Calculated properties

- monoclinic Zr2GaSeS3 [C2/m]: GGA-PBEsol volume per atom 23.0 A^3/atom
- cubic CoPt3 [Pm-3m]: optB86b-vdW net magnetic moment μ 0.72 μ_B/atom [experimental value: saturation moment per atom = 0.61 μB]
- tetragonal Zr2PdS4 [I4_1/amd], Se atom occupying a S lattice site, 1 of 16 replaced: PET-OMat-S (machine-learned potential) (remark: doubtful) substitutional energy 0.41 eV
- Sc4As3Se [Pm-3m], Cl substituting for Se, 1 in 4: GGA-PBEsol substitutional energy 0.57 eV
- LaPtPdAl2 [P4/nmm], (100) surface, 4.4 Å film: r2SCAN+SOC surface energy σ 1.27 J/m2
- RuRh2Pt [I4/mmm], (100) surface, 3.8 Å film: HISS+SOC mean density of states in a window of roughly ±0.2 eV centred on EF 0.784 states/eV per atom
- orthorhombic TiTa5W6 [Immm], (001) surface, 20.3 Å thick layer: MACE-MPA-0 (machine-learned potential) surface energy σ 2.86 J/m2
- InVO4, (001)-oriented slab, t ≈ 7 Å, outermost O atoms replaced with S: r²SCAN net magnetic moment μ 0.11 μ_B/atom
- orthorhombic ordered Si0.5Ge0.5 [Amm2], +1.5% biaxial strain in the (10-10) plane: MN12-SX calculated maximum bandgap in the neighbourhood of the Fermi energy 0.611 eV, calculated HOMO-LUMO gap 0.611 eV [experimental value: Si0.5Ge0.5 (alloy, amorphous): optical gap = 1.45 eV (film, hydrogenated a-Si,Ge:H, about 50 at.% Ge, glow discharge, Tauc plot)]
- tetragonal Sn2TiO4 [P4_2/mbc], P atom occupying a Sn lattice site, 1 of 8 replaced: BLYP (remark: doubtful: the cells may be in different spin or electronic states, so their differences needn't come from the stated change) total spin moment ms of the cell 0.333 μB, maximum local spin moment 0.145 μB
- orthorhombic AgCu2PS4 [Pmn2_1], Mn atom occupying a P lattice site, 1 of 4 replaced: r²SCAN substitutional energy -0.49 eV
- monoclinic TlInF3 [C2/m], (110) surface, 8.4 Å thick layer: HSEsol calculated electronic band gap 3.71 eV